Simulation summary

With HSEsol+SOC, we obtain for Ga2InY3La3Ge3 (No. 5) a V/N of 25 A^3/atom.

Calculations on strontium oxide (No. 194) with DFT (LDA) yield a V/N of 16 A^3/atom. When SrO (Fm-3m) is measured, the volume is 14.99 Å³/atom (diffraction).

Calculations on AlFe2B2 MAB phase with MACE-MPA-0 (machine-learned potential) yield a V/N of 9 A^3/atom. In the lab, it shows a volume of 9.28 Å³/atom (diffraction).

Calculations on Cu3Pt2Y (No. 44) with r2SCAN+SOC yield a V/N of 16 A^3/atom.

With DFT-PBEsol, we obtain for FeNb5 (No. 123) ((001)-plane biaxial strain: +0.8%) a V/N of 16 A^3/atom.

With DFT-PBEsol, we obtain for Ni2ZrLa (No. 38) a V/N of 19 A^3/atom.

Calculations on beryllium telluride (No. 216) with DFT-PBEsol yield a V/N of 22 A^3/atom.

Calculations on FeSc2KO6 (No. 148) with CHGNet 0.3.0+D3(BJ) (machine-learned potential) yield a V/N of 13 A^3/atom.

Calculations on BaInAs (P3m1) with DFT (r2SCAN) yield a V/N of 33 A^3/atom.

Calculations on delafossite CuLaO2 (No. 166) ((0001)-plane biaxial strain: -2.4%) with hybrid DFT (HSE06) yield a V/N of 18 A^3/atom. As measured, unstrained CuLaO2 (R-3m) has a volume of 18.10 Å³/atom (diffraction).

With DFT-PBEsol, we obtain for Cd4HgSeTe4 (No. 160) a V/N of 33 A^3/atom.

With revTPSS, we obtain for Al2PAs (R-3m) a V/N of 17 A^3/atom.

With DFT (LDA), we obtain for Ga2ZnCuLa (No. 119) a V/N of 18 A^3/atom.

Calculations on Pd2AuLa (No. 160) with DFT-PBEsol yield a V/N of 21 A^3/atom.

With DFT-PBEsol, we obtain for Cs2MgH4 (I4/mmm) a V/N of 19 A^3/atom. When Cs2MgH4 (Pnma) is measured, the volume is 23.59 Å³/atom (diffraction).

Calculations on SnZn3S2Se2 (No. 65) with r2SCAN+SOC yield a V/N of 19 A^3/atom.

With PET-MAD-S 1.6 (machine-learned potential), we obtain for PtLaSb (No. 156) (remark: doubtful) a V/N of 26 A^3/atom.

Calculations on CdMg3Ca2Sb4 (No. 8) with DFT-PBEsol yield a V/N of 28 A^3/atom.

Calculations on ZnMn3C (No. 221) ((110)-plane biaxial strain: -1.2%) with hybrid DFT (HSE06) yield a V/N of 13 A^3/atom.

Calculations on IrKCs2O6 (No. 225) with DFT-PBEsol yield a V/N of 18 A^3/atom.

With MACE-MPA-0+D3(BJ) (machine-learned potential), we obtain for TeAsBr (P63mc) a V/N of 30 A^3/atom.

With DFT-PBEsol, we obtain for Au3VNb3 (No. 187) (remark: not the ground state) a V/N of 17 A^3/atom.

With hybrid DFT (HSE06), we obtain for ordered In2.5Ga0.5S4 (No. 82) (+2% uniaxial strain parallel to [110]) a V/N of 24 A^3/atom.

Calculations on InMgZr2 (No. 65) with revTPSS yield a V/N of 21 A^3/atom.